| formula | symmetry | system | method | result | measured |
|---|---|---|---|---|---|
| K₂HgPdF₆ | Fm3̄m | - | DFT (r2SCAN) | formation enthalpy -2.11 eV atom⁻¹ | - |
| CrMoCl₆ | Cm | - | DFT (r2SCAN) | crystal density 3.10 g/cm^3; decomposition energy (negative if stable) -1 meV per atom; cohesive energy 3.48 eV atom⁻¹ | - |
| Cs₂NaIrF₆ | Fm3̄m | - | r2SCAN+rVV10 | calculated VBM–CBM gap 2.86 eV | - |
| Cr₂BeP | P2₁/m | nonmagnetic calculation | DFT (r2SCAN) | calculated VBM–CBM gap 0.00 eV | - |
| Li₃Si | R3̄m | - | DFT (PBE) | formation enthalpy -0.20 eV atom⁻¹ | - |
| potassium lutetium sulfide | R3̄m | - | r2SCAN+rVV10 | atomic volume 24.3 Å³ per atom | volume = 24.61 Å³/atom (301 K, diffraction) |
| BaAlBO₄ | Cm | - | TASK | calculated VBM–CBM gap 7.16 eV | - |
| common salt | Cmmm | - | DFT (r2SCAN) | crystal density 1.27 g/cm^3; decomposition energy (negative if stable) 88 meV per atom; cohesive energy 3.20 eV atom⁻¹ | NaCl (Fm-3m): density = 2.18 g/cm³, cohesive energy = 3.3 eV per atom (single crystal, 0 K, Born-Haber cycle) |